Pb2Ti4O9F2 (C2/m): theory against experiment

Band gap
- calculated, r2SCAN+U: 2.87 eV
- calculated, hybrid DFT (HSE06): 3.74 eV
- calculated, DFT-PBEsol: 2.32 eV
- calculated, optB88-vdW: 2.32 eV
- calculated, DFT (LDA): 2.29 eV
- calculated, TASK: 3.15 eV
- calculated, HSEsol: 3.65 eV
- calculated, r2SCAN+rVV10: 2.72 eV
- calculated, PBE0: 4.48 eV
- calculated, DFT (r2SCAN): 2.73 eV
- calculated, GLLB-SC: 4.13 eV
- expt.: 3.0 eV (optical gap, at an unstated temperature, by diffuse reflectance spectroscopy)